Simulation summary

According to r²SCAN, PtAgIr6 (P4/mmm, No. 123) has an electronic density of states near the Fermi level (within about 0.2 eV) of 1.443 states/eV per atom, a Hill shear modulus of 134.3 GPa, an aggregate Young's modulus Y (VRH) of 352.8 GPa, an elastic constant C11 of 460.6 GPa, an elastic constant C12 of 243.5 GPa and an elastic constant C13 of 241.2 GPa. At the HSE06 level, MgGa2SnN4 (Pmm2, No. 25) shows a longest Ga–X distance (X = first-shell neighbor) of 2.067 Å. According to LDA, B1 aluminum nitride (uniaxial strain ε = -2% along [110]) has a harmonic mean of the directional hole effective masses of 0.609 m₀, an elastic strain energy of 6.254 meV/atom and a uniaxial normal stress (compression negative) of -12.76 GPa. At the SOGGA level, Sr3Mg3In2Ga (P-62m, No. 189) shows a V/N of 29 Å³ per atom. According to rVV10, fcc argon (Fm-3m, No. 225) (at 1.5 GPa) has a V/N of 29 Å³ per atom. At the rVV10 level, C2Cl4N3P (Cmcm, No. 63) (uniaxial strain ε = -3% along [001]) shows a V/N of 19 Å³ per atom. At the mBEEF level, BiZnSbO (P4/nmm) shows an electronic density of states near the Fermi level (within about 0.2 eV) of 0.196 states/eV per atom. According to r²SCAN, Cd4SnO5 (I4, No. 79) has a volumetric mass density of 7.838 g/cm^3, a mean distance to the closest neighbouring atom of 2.238 Å, a lattice parameter a of 7.395 Å, a cell parameter along the c axis of 5.023 Å and an average Sn-site bond length (5 nearest neighbors) of 2.318 Å. According to PBE0, AuCd2AlTe4 (I-42m) has a V/N of 33 Å³ per atom. According to PET-OMat-S (machine-learned potential), FePd2Ni (P2/m, No. 10) has a Hill shear modulus of 90.66 GPa, an aggregate Young's modulus Y (VRH) of 217.7 GPa, a Poisson's ratio from the Hill-averaged bulk and shear moduli of 0.200, a polycrystalline longitudinal sound velocity of 4.809 km s⁻¹, a transverse sound velocity v_t of the polycrystalline aggregate of 2.944 km s⁻¹ and a θ_D from the mean sound velocity of 411.6 K. At the r²SCAN level, Ta3W13 (Amm2, No. 38) shows a longest W–X distance (X = first-shell neighbor) of 2.788 Å. At the r²SCAN level, BaPbAl4S8 (P422, No. 89) (-1.5% (100) biaxial strain) shows a V/N of 24 Å³ per atom. According to optPBE-vdW, Fe3CoPt2Ni2 (Pmmm, No. 47) (uniaxial strain ε = +1.5% along [100]) has an electronic density of states near the Fermi level (within about 0.2 eV) of 0.751 states/eV per atom, an electron spin polarization in an energy window around E_F of -38.05 % and a highest spin moment of any atom of 2.778 Bohr magnetons. According to PBEsol, V2CrSi6 (C222, No. 21) has a heat of formation of -0.5 eV atom⁻¹. At the PET-OMat-S (machine-learned potential) level, Mn4P3 (C2/m, No. 12) shows a heat of formation of -0.5 eV atom⁻¹. According to rev-vdW-DF2, GeSSe (Pm) has a computed bandgap of 0.0 eV. According to LDA, cerium oxyfluoride (P63/mmc, No. 194) has an electronic density of states near the Fermi level (within about 0.2 eV) of 2.597 states/eV per atom, an electron spin polarization in an energy window around E_F of 99.65 % and a highest spin moment of any atom of 0.960 Bohr magnetons. According to r²SCAN, Na2AgRhCl6 (Fm-3m, No. 225) has a V/N of 24 Å³ per atom. At the DSH level, Na2MgSiS4 (I-42m, No. 121) shows a computed bandgap of 5.0 eV. According to PBEsol, MnAg2 (C2/m, No. 12) (+1.5% (010) biaxial strain) has a lattice parameter a of 9.134 Å, a cell parameter along the b axis of 3.839 Å, a cell parameter along the c axis of 5.744 Å, a volumetric mass density of 9.412 g/cm^3, a mean distance to the closest neighbouring atom of 2.756 Å and a minimum first-shell coordination distance d_min of Ag of 2.784 Å. According to HSE06, MgScNO (Pbcm, No. 57) (at 1.5 GPa) has a longest N–X distance (X = first-shell neighbor) of 2.190 Å and a (V − V_0)/V_0 of -0.973 %. According to LDA, Na4HgP2 (R-3m, No. 166) (ε = +1.5% along [0001], all other strain components zero) has an average electron effective mass of 0.20 m₀. At the SCAN+rVV10 level, Zn4AtI7 (Cm) (remark: doubtful: it includes the strain energy of another functional's geometry) shows a heat of formation of -0.7 eV atom⁻¹. At the GFN1-xTB (tight binding) level, In4GaN5 (I4/m) (-0.8% uniaxial strain along [100]) shows a V/N of 14 Å³ per atom. According to PBEsol+DMFT, VSe (P63/mmc) (+1.6% uniaxial strain along [1-100]) (remark: not the ground state) has a largest paramagnetic-state d-shell local moment at long times of 2.949 Bohr magnetons and a largest instantaneous d-shell moment m_inst of 3.099 Bohr magnetons. According to optB88-vdW, CsRb2PO4 (I-42m, No. 121) (remark: doubtful) has a harmonic mean of the directional hole effective masses of 4.199 m₀. At the r²SCAN level, Cu2SiTe3 (Cm, No. 8) (ordered Imm2 structure) shows a volumetric mass density of 5.720 g/cm^3 and a mean distance to the closest neighbouring atom of 2.537 Å. Measurements on Cu2SiTe3 (cubic or tetragonal) find a density of 5.47 g/cm³ (300 K). According to PBEsol, Fe6Co2MnNi (P4mm, No. 99) (P4mm site ordering, fraction of unlike pairs = 0%) has a lattice parameter a of 2.794 Å, a cell parameter along the c axis of 14.02 Å, a volumetric mass density of 8.594 g/cm^3 and a mean distance to the closest neighbouring atom of 2.414 Å. At the PBEsol level, LiTiCoSn (F-43m) (remark: without LO-TO splitting) shows a maximum zone-center phonon frequency (no LO-TO splitting) of 461 cm-1. At the r²SCAN level, Ga2AlN3 (C222, No. 21) shows a computed direct band gap of 2.961 eV. Measurements on Ga2AlN3 (alloy, P63mc) find a band gap of 4.09 eV (film, photoluminescence peak). According to WC, U2NiZnSn2 (P-6m2, No. 187) has an electronic density of states near the Fermi level (within about 0.2 eV) of 1.428 states/eV per atom, an electron spin polarization in an energy window around E_F of 34.19 % and a highest spin moment of any atom of 1.901 Bohr magnetons. At the PBEsol level, In2GeF6 (C2/m, No. 12) (at the lattice parameters of In2TiF6) shows a computed bandgap of 2.3 eV.